First-principles data

At the r2SCAN meta-GGA level, Sb₄Ta₂O₁₁ (P1̄) (remark: doubtful: two programs disagree under PBEsol) shows an orientationally averaged effective hole mass (harmonic average) of 2.416 m_0. According to DFT (PBEsol), NaBaCdSb (F4̄3m) (remark: doubtful) has an orientationally averaged effective hole mass (harmonic average) of 0.696 m_0. According to HSE06+D3, C₆H₁₈AlCl₃N₂ (Pnma) (remark: doubtful) has an orientationally averaged effective hole mass (harmonic average) of 2.882 m_0. According to r2SCAN meta-GGA, terbium oxysulfide (I4/mmm) has an orientationally averaged effective hole mass (harmonic average) of 2.499 m_0 and a maximum local spin moment of 5.815 Bohr magnetons. In experiments on Tb2O2S (P-3m1), the ordered moment is 7.2 μB (single crystal, for Tb, 4.2 K, single-crystal neutron diffraction). According to HSE06 hybrid DFT, NaHgN₃O₆ (R3) (remark: doubtful) has an orientationally averaged effective hole mass (harmonic average) of 2.042 m_0. At the DFT (PBEsol) level, LaSc₃S₆ (Imm2) shows an orientationally averaged effective hole mass (harmonic average) of 0.542 m_0. According to vdW-DF2, Ag₂SnTiTe₄ (Fmm2) has an orientationally averaged effective hole mass (harmonic average) of 0.320 m_0. According to DFT (PBEsol), Fe₄Sb₄Se₃S (P1) (10 GPa) (remark: doubtful) has an orientationally averaged effective hole mass (harmonic average) of 0.744 m_0. At the r2SCAN meta-GGA level, diniobium pentoxide (C2/m) (shear strain of +3.38% between the [100] and [010] directions) shows an orientationally averaged effective hole mass (harmonic average) of 1.208 m_0, a ΔE vs. the undeformed cell of 2.275 meV/atom and a stress in shear of 1.261 GPa. At the DFT (PBEsol) level, tritantalum pentanitride (Cmcm) (shear strain of +4.5% between the [001] and [010] directions) (remark: doubtful) shows an orientationally averaged effective hole mass (harmonic average) of 0.550 m_0. According to r2SCAN+rVV10, manganous iodide (C2/m) (lattice parameters set to MnAt₂ values) has an orientationally averaged effective hole mass (harmonic average) of 0.780 m_0 and a maximum local spin moment of 4.651 Bohr magnetons. Experimentally, unstrained MnI2 (hexagonal, P-3m1) has an ordered moment of 4.6 μB (for Mn, neutron diffraction). According to HSE06+D3(BJ), tungsten sulfide tetrachloride (P1̄) (remark: doubtful) has an orientationally averaged effective hole mass (harmonic average) of 2.954 m_0.